With PBEsol, we obtain for NiCu3 in Pmmm a formation energy of 0.0 eV/atom.

With MACE-MPA-0+D3(BJ) (machine-learned potential), we obtain for v(As)⁰ (site 1 of 2) in Ga₅N₂As₃ in Cm (30-atom cell, from the pure elements) an energy of formation of 1.5 eV.

In the lab, undoped WMoS4 (alloy, P63/mmc) shows a band gap of 1.4 eV (photoluminescence at ambient conditions). Calculations on I(S) (next to 3 W) in WMoS₄ in P-6m2 (1 in 16) with r2SCAN+rVV10 yield a computed maximum gap around the Fermi energy of 0.709 eV and a computed energy separation between the highest filled and lowest empty states of 0.000 eV.

Calculations on LaGdY₁₀ in Cm with SevenNet-0 (machine-learned potential) yield a formation energy of 0.0 eV/atom.